Calculated properties

| Formula | Space group | Case | measured | Method | Remark | Result |
|---|---|---|---|---|---|---|
| Zr3Mo2AlN6 | P3m1 | -1.5% uniaxial strain along [0001] | - | PET-OMAD-S (machine-learned potential) | - | E_strain 3.577 meV per atom; uniaxial stress (tension positive) -6.957 GPa |
| rhombohedral sodium niobate | R3c | +0.75% uniaxial deformation along [0001] | unstrained NaNbO3 (perovskite, Pbcm): band gap 3.3 eV | HSE06@PBE | - | calculated electronic band gap 4.74 eV |
| In3Te4 | R-3m | (0001)-plane biaxial strain: +2.4% | - | PBE+D3(BJ) | - | (0001) out-of-plane strain -2.880 % |
| Ba3PbTa2O9 | P63/mmc | - | - | PBEsol | - | formation energy per atom -2.80 eV atom⁻¹ |
| Pt4GeSi3 | Pm | - | - | PBE | - | a 5.709 Å; b-axis lattice constant 3.651 Å; unit-cell edge length c 6.048 Å; ρ_calc 12.35 g/cm³; average nearest-neighbour interatomic distance 2.447 Å; conventional unit cell angle β 90.19 deg |
| CdZn4S5 | R3m | - | - | PBEsol | - | a 3.844 Å; unit-cell edge length c 47.61 Å; ρ_calc 4.369 g/cm³; average nearest-neighbour interatomic distance 2.337 Å |
| Ga3Ir2La2Sb3 | Cm | (001)-plane biaxial strain: +2% | - | PBE | - | near-Fermi-level density of states (DOS, window half-width ≈ 0.2 eV) 0.352 states/eV per atom; E_strain 6.641 meV per atom; average in-plane normal stress (+ tensile, − compressive) 2.364 GPa |
| Sr2TiRuO6 | P4/mmm | - | - | PBEsol | - | near-Fermi-level density of states (DOS, window half-width ≈ 0.2 eV) 0.361 states/eV per atom; spin polarization near the Fermi level 21.16 %; largest atomic spin magnetic moment 0.411 μB |
| PtCoMoTi | F-43m | - | - | PET-OMat-S (machine-learned potential) | not the ground state | formation energy per atom -0.25 eV atom⁻¹ |
| BaMgF4 | R-3m | - | BaMgF4 (Cmc21): volume 14.44 Å³/atom (100 K, diffraction) | PET-MAD-S 1.6 (machine-learned potential) | - | mean atomic volume 14.8 Å^3/atom |
| TaNbCN | Pmm2 | - | - | SCAN | - | mean atomic volume 11.2 Å^3/atom |
| In5AlP6 | P-4m2 | -2.4% uniaxial strain along [001] | - | HSE06@PBE | - | calculated electronic band gap 1.50 eV |
| orthorhombic Ni3Sb | - | -2% uniaxial deformation along [001] | - | PBE | - | near-Fermi-level density of states (DOS, window half-width ≈ 0.2 eV) 0.779 states/eV per atom; E_strain 2.459 meV per atom; uniaxial stress (tension positive) -2.719 GPa |
| InAgPBr | P2/m | pressurized to 6 GPa | - | PBEsol+D3(BJ) | - | calculated electronic band gap 0.00 eV |
| ScInO2 | P6_3/mmc | - | - | PBEsol | - | formation energy per atom -2.53 eV atom⁻¹ |
| rock salt rubidium chloride | - | (001)-plane biaxial strain: +3% | unstrained RbCl (NaCl structure, Fm-3m): band gap 8.35 eV | PBE | - | calculated smallest direct gap 4.668 eV |
| Zr5SiN8 | R-3m | - | - | PET-OMat-S (machine-learned potential) | - | bulk modulus B 194 GPa |
| SnPbSTe | P4/mmm | - | - | revTPSS | - | formation energy per atom -0.33 eV atom⁻¹ |
| ε-tantalum nitride | P-62m | (0001)-plane biaxial strain: +1% | unstrained TaN (P-62m): volume 11.34 Å³/atom (diffraction) | PBEsol | - | mean atomic volume 11.4 Å^3/atom |
| Zn3Be2S4Se | R3m | - | - | PET-MAD-S 1.6+D3(BJ) (machine-learned potential) | without LO-TO splitting | ω_max(Γ) 653 cm⁻¹ |
| VCaSrO4 | I4mm | -1.6% uniaxial deformation along [001] | - | PBEsol | - | a 3.757 Å; unit-cell edge length c 12.07 Å; ρ_calc 4.730 g/cm³; average nearest-neighbour interatomic distance 2.027 Å; distance from strontium to the closest atom in its first coordination shell 2.337 Å; longest Sr–X distance (X = first-shell neighbor) 2.666 Å |
| SnBaO2S | P4/mmm | - | - | r2SCAN | doubtful | near-Fermi-level density of states (DOS, window half-width ≈ 0.2 eV) 0.056 states/eV per atom |
| FeCaO2 | P4/mmm | - | - | revPBE | - | net magnetization 0.73 Bohr magnetons per atom |
| PbSrSiGeO6 | Pmmm | (001)-plane biaxial strain: +3% | - | PET-OMAD-S (machine-learned potential) | - | E_strain 24.34 meV per atom; average in-plane normal stress (+ tensile, − compressive) 11.59 GPa |
| HgAg2 | P6/mmm | - | - | r2SCAN | - | near-Fermi-level density of states (DOS, window half-width ≈ 0.2 eV) 0.308 states/eV per atom |
| HgCd2Se3 | Imm2 | - | - | B3PW91 | - | calculated electronic band gap 0.94 eV |
| WSSe | - | nanosheet | - | PBEsol | - | E_vac − E_VBM 5.37 eV |
| InMg14Sb | P-6m2 | - | - | r2SCAN+D4 | - | near-Fermi-level density of states (DOS, window half-width ≈ 0.4 eV) 0.375 states/eV per atom |
| CdHgSeTe | Pmm2 | (010)-plane biaxial strain: -3% | - | r2SCAN | - | longest Cd–X distance (X = first-shell neighbor) 2.789 Å; (010) out-of-plane strain 3.000 % |
| Ti3HfSi4 | Pm | -1.2% uniaxial deformation along [001] | - | r2SCAN | - | near-Fermi-level density of states (DOS, window half-width ≈ 0.2 eV) 0.252 states/eV per atom |
| MgSiSb2 | R3m | - | - | MACE-MPA-0 (machine-learned potential) | - | mean atomic volume 31.8 Å^3/atom |
| BiPbPd | I4mm | - | - | r2SCAN | doubtful: it includes the strain energy of another functional's geometry | formation energy per atom -0.19 eV atom⁻¹ |